Computed values

With PBEsol, we obtain for Ti2CN in P4/mmm (+3% equibiaxial strain in (001)) a (001) out-of-plane strain of -1.185 %.

With HSE06@PBE, we obtain for Na3SbO3 in I-43m (at 9 GPa) a computed direct gap Eg,dir of 4.100 eV.

Calculations on Cs2Cd2Cl3I3 in P-4m2 with r2SCAN+SOC (remark: doubtful: it includes the strain energy of another functional's geometry) yield an enthalpy of formation of -1.48 eV per atom.

Calculations on the cadmium mercury telluride CdHgTe2 in P3m1 with optB88-vdW (remark: doubtful: it includes the strain energy of another functional's geometry) yield an enthalpy of formation of -0.33 eV per atom.

With PBE0@PBE, we obtain for alumotantite (aluminum tantalate) a computed E_gap of 5.92 eV.

With PBEsol, we obtain for the lanthanum silver oxide LaAgO2 in R-3m ([0001] axis strained by +2%, remaining dimensions unchanged) a strain energy of 4.268 meV atom⁻¹ and a uniaxial stress (+ tensile, − compressive) of 3.778 GPa.

Calculations on the silver tantalum niobium oxide Ag2TaNbO6 in R3 (in the Na2TaNbO6 lattice) with PBEsol yield a mean nearest-neighbour distance of 2.024 Å and an Ag-site bond length averaged over the 6 nearest neighbours of 2.558 Å.

With PBE, we obtain for Ta2NbCN2 in Pm (+1.5% equibiaxial strain in (100)) a longest N–neighbour distance in the first coordination sphere of 2.217 Å and a (100) out-of-plane strain of -1.039 %.

Calculations on Mg5HgSe2Te4 in P3m1 with PBEsol yield a volume per atom of 31.1 Å3/atom.

With HSE06, we obtain for SnMgO2 in Imma (+3% biaxial strain in the (001) plane, other dimensions held) a computed direct gap Eg,dir of 2.691 eV.

Calculations on In2O3 (indium oxide) in Pnma with LAK (remark: doubtful: it includes the strain energy of another functional's geometry) yield an enthalpy of formation of -1.77 eV per atom. Experiment gives In2O3 (Ia-3) a formation enthalpy of -221.3 kcal/mol, or -1.919 eV/atom (298 K).

With MACE-MPA-0 (machine-learned potential), we obtain for the titanium chromium aluminum carbide TiCr3Al2C2 in P3m1 (under uniaxial strain of +3% in the [11-20] direction) a volume per atom of 11.9 Å3/atom.

With PBE+D3(BJ), we obtain for ZnGeN2 (zinc germanium nitride) in P-6m2 an enthalpy of formation of 0.68 eV per atom.

Calculations on Bi (bismuth) in P4/nmm (at 1.5 GPa) with PBE yield a volume per atom of 34.0 Å3/atom. In experiments on Bi (R-3m) at ambient pressure, the volume is 35.39 Å³/atom (diffraction).

With PBE, we obtain for the magnesium zinc oxide Mg2ZnO3 in Immm (+1% equibiaxial strain in (010)) a low-frequency dielectric constant of 16.5.

Calculations on Heusler LiAg2Sn with PBE yield a mean density of states in a window of roughly ±0.2 eV centred on EF of 0.240 states/eV per atom, a ⟨vF⟩ of 11.61 10⁵ m/s, a GH of 17.89 GPa, a VRH-averaged elastic modulus E of 48.84 GPa, an elastic modulus C11 of 67.01 GPa and an elastic modulus C12 of 57.17 GPa.

With RPBE, we obtain for CuSiN2 in I-42d (at 2.5 GPa) a net magnetic moment μ of 0.21 μB/atom.

With LDA, we obtain for BaZn2PAs in P3m1 a volume per atom of 21.7 Å3/atom.

With PBEsol, we obtain for InAlNAs in R3m an enthalpy of formation of -0.26 eV per atom.

Calculations on the calcium iron phosphide CaFe2P2 in I4/mmm with r2SCAN yield a lowest zone-center optical phonon frequency (negative if imaginary) of 190.5 cm-1.

Calculations on HfSi3O8 in C2/m (+1.5% [010]/[100] shear strain) with PBE yield a computed E_gap of 3.51 eV.

Calculations on a sheet of Bi2Te2Se (+3% biaxial strain in its plane) with WC yield a conduction-band effective mass of 0.08 m_e.

Calculations on the tantalum chromium silicide TaCr3Si4 in R3 (under uniaxial strain of +1% in the [0001] direction) with PBEsol yield a volume per atom of 12.9 Å3/atom.

Calculations on the cadmium zinc telluride CdZn4Te5 in I-4m2 (at 4 GPa) with PBEsol yield a volume per atom of 27.2 Å3/atom.